Calculated properties

- iron rhodium antimonide FeRh2Sb in I4/mmm: TM density of states within about 0.2 eV of the Fermi energy 0.504 states/eV per atom, average vF 4.318 10⁵ m/s, spin polarisation near the Fermi level -31.05 %, maximum spin magnetic moment on a single atom 2.881 μ_B
- strontium scandium bismuth oxide Sr2ScBiO6 in R-3: LC-ωPBE calculated bandgap energy 9.74 eV
- magnesium cadmium zinc selenide Mg2CdZnSe4 in Cm, (001)-plane biaxial strain: -0.8%: DFT-r2SCAN atomic volume 25.8 Å³ per atom
- chromium monogermanide in P2_13: DFT-r2SCAN (remark: without LO-TO splitting) highest phonon wavenumber at q = 0 (without LO–TO splitting) 306 cm⁻¹
- rubidium hydrogen sulfide in I4mm: DFT (LDA) atomic volume 25.6 Å³ per atom
- InCdAsS in R3m, ε_[0001] = +1.5%, uniaxial: DFT-r2SCAN E(ε) − E(0) 1.485 meV atom⁻¹, uniaxial stress (tension positive) 1.262 GPa
- Zr2GaP in R-3m: DFT-r2SCAN minimum optical phonon frequency ω_min at the Γ point (imaginary modes negative) 154.4 cm⁻¹
- magnesium zinc oxide MgZnO2 in P-4m2, ε_[001] = +1%, uniaxial: rigid-ion Morse (force field) E(ε) − E(0) 0.145 meV atom⁻¹, uniaxial stress (tension positive) 0.402 GPa
- GaAl3GeO8 in Cm: DFT-PBEsol calculated bandgap energy 3.45 eV
- lutetium gallium telluride Lu2GaTe in R-3m: DFT-PBEsol (remark: without LO-TO splitting) highest phonon wavenumber at q = 0 (without LO–TO splitting) 190 cm⁻¹
- CaPd2Ge2 in I4/mmm: DFT-r2SCAN a-axis lattice constant 4.287 Å, cell length c 10.19 Å, D_calc 7.061 g/cc, average nearest-neighbor distance 2.659 Å [experiment: a = 4.322, c = 9.967 Å (ThCr2Si2-type tetragonal, 300 K, powder XRD)]
- lutetium yttrium gallium nitride Lu2Y2GaN5 in R-3m: optB88-vdW (remark: doubtful: the cell isn't fully relaxed) orientationally averaged effective hole mass (harmonic average) 0.501 m₀
- Cs3F2Cl in P-3m1: MS1 (remark: doubtful) orientationally averaged effective hole mass (harmonic average) 4.518 m₀
- cubic indium(III) phosphide in F-43m, (110)-plane biaxial strain: -1.5%: DFT-r2SCAN atomic volume 25.2 Å³ per atom [experiment: unstrained InP (F-43m): volume = 25.27 Å³/atom (diffraction)]
- silver sodium copper selenide AgNaCu2Se2 in P-3m1: PET-OMat-S (machine-learned potential) incompressibility 45 GPa
- sodium cadmium antimonide NaCdSb in P6_3/mmc: DFT-r2SCAN conduction-band effective mass 0.06 m₀